First-principles data

Calculations on wurtzite tin carbide (P6_3mc) with PBEsol yield a lattice constant a of 3.549 Å, a lattice constant c of 5.810 Å, a density of 6.851 g/cm³, a mean distance to the nearest neighbour of 2.173 Å and a shortest distance between two atoms other than H of 2.173 Å.
Calculations on NiBe3 (I4/mmm) with PBEsol yield a lattice constant a of 3.137 Å, a lattice constant c of 6.811 Å, a density of 4.248 g/cm³, a mean distance to the nearest neighbour of 2.218 Å and a shortest distance between two atoms of 2.218 Å.
With PBE+D3(BJ), we obtain for Nb substituting for W (site 1 of 3) in W2Se3S (Cm) (25% Nb) a lattice constant a of 11.39 Å, a lattice constant b of 6.579 Å, a lattice constant c of 7.253 Å, a mean distance from the doped site to its 6 nearest neighbours of 2.547 Å and a change in volume per atom of 0.312 %.
Calculations on a (110) film of TiH2 (about 8 Å thick) with PBE yield a lattice constant a of 3.127 Å, a lattice constant b of 4.423 Å and a height between the outermost atoms of 6.412 Å.
With PBE, we obtain for silica (SiO2) (C2) a lattice constant a of 7.664 Å, a lattice constant b of 12.07 Å and a lattice constant c of 4.963 Å.
Calculations on rocksalt zirconium carbide with PBE yield a lattice constant a of 4.701 Å. Measurements on ZrC (Fm-3m) find a = 4.696 Å (cubic, 298 K).
Calculations on fluorite-type strontium fluoride with r²SCAN yield a lattice constant a of 5.797 Å, a density of 4.283 g/cm³, a mean distance to the nearest neighbour of 2.510 Å and a shortest distance between two atoms of 2.510 Å. As measured, it has a = 5.79 Å (CaF2 type) and a density of 4.277 g/cm³ (fluorite, 298 K, X-ray).
With PBE, we obtain for strontium diazenide (SrN2) (I4/mmm) a lattice constant a of 3.850 Å, a lattice constant c of 6.302 Å, a density of 4.110 g/cm³, a mean distance to the nearest neighbour of 1.677 Å and a shortest distance between two atoms of 1.254 Å. Experiment gives SrN2 (I4/mmm) a = 3.805, c = 6.296 Å (298 K, powder X-ray diffraction).
Calculations on SnHf2GeO8 (I-4m2) with PBE yield a lattice constant a of 6.771 Å, a lattice constant c of 6.578 Å, a density of 7.447 g/cm³, a mean distance to the nearest neighbour of 1.904 Å and a mean distance from Ge to its 4 nearest neighbours of 1.778 Å.
With r²SCAN, we obtain for Zr substituting for Hf (site 1 of 2) in Hf2VN3 (P-3m1) (8.33% Zr) a lattice constant a of 3.146 Å, a lattice constant c of 14.94 Å, a mean distance from the doped site to its 6 nearest neighbours of 2.256 Å and a change in volume per atom of 0.142 %.
With rev-vdW-DF2, we obtain for BAs (P63/mmc) a lattice constant a of 3.389 Å, a lattice constant c of 7.324 Å, a density of 3.909 g/cm³, a mean distance to the nearest neighbour of 1.957 Å and a mean spacing of the layers of 3.662 Å. In experiments on BAs (zincblende, F-43m), the density is 5.22 g/cm³ (300 K).
With PBEsol, we obtain for tin-site aluminum (AlSn) in SnSi2Ge3 (P3m1) (1 of 4 replaced) a lattice constant a of 4.006 Å, a lattice constant c of 10.01 Å, a mean distance from the doped site to its 4 nearest neighbours of 2.450 Å and a change in volume per atom of -1.975 %.
With r²SCAN, we obtain for In3PSb2 (P3m1) a lattice constant a of 4.484 Å and a lattice constant c of 11.01 Å.
Calculations on Hf6O (P-31c) with r²SCAN yield a lattice constant a of 5.550 Å and a lattice constant c of 10.19 Å.
With LDA, we obtain for WCs4SeO6 (P3) a lattice constant a of 6.565 Å and a lattice constant c of 7.875 Å.
With PBE, we obtain for Ga4P2AsSb (P3m1) a lattice constant a of 4.051 Å and a lattice constant c of 13.36 Å.
With PBEsol, we obtain for LiGaSSe (Pmn21) a lattice constant a of 3.873 Å, a lattice constant b of 8.292 Å, a lattice constant c of 5.406 Å, a density of 3.590 g/cm³, a mean distance to the nearest neighbour of 2.345 Å and a shortest distance between two atoms of 2.293 Å.
Calculations on Br substituting for Se in CdHgSeTe (R3m) (1 in 7) with PBEsol yield a lattice constant a of 4.530 Å, a lattice constant c of 21.77 Å, a mean distance from the doped site to its 4 nearest neighbours of 3.025 Å and a change in volume per atom of 2.301 %.
Calculations on Hg substituting for Ga in TiCu6Ga (P4/mmm) (1 in 4) with PBE yield a lattice constant a of 3.780 Å, a lattice constant c of 7.332 Å, a mean distance from the doped site to its 12 nearest neighbours of 2.702 Å and a change in volume per atom of 1.530 %.
With r²SCAN, we obtain for Al2Ga3InSb6 (P3m1) a lattice constant a of 4.381 Å and a lattice constant c of 21.73 Å.
Calculations on lithium chromium oxide (LiCrO2) (C2/m) with PBE yield a lattice constant a of 4.947 Å, a lattice constant b of 2.942 Å and a lattice constant c of 5.127 Å.
Calculations on zinc oxide (ZnO) with LDA yield a lattice constant a of 3.187 Å and a lattice constant c of 5.152 Å. Experimentally, it has a = 3.25, c = 5.21 Å.
With rev-vdW-DF2, we obtain for niobium-site tungsten (WNb) in NbSSe (P-3m1) (1 of 8 replaced) a lattice constant a of 3.371 Å, a lattice constant c of 12.30 Å, a mean distance from the doped site to its 6 nearest neighbours of 2.499 Å and a change in volume per atom of -0.537 %.
Calculations on Ti5C2N3 (C2/m) with r²SCAN yield a lattice constant a of 10.00 Å, a lattice constant b of 3.016 Å, a lattice constant c of 7.402 Å and a β of the conventional cell of 119.4 °.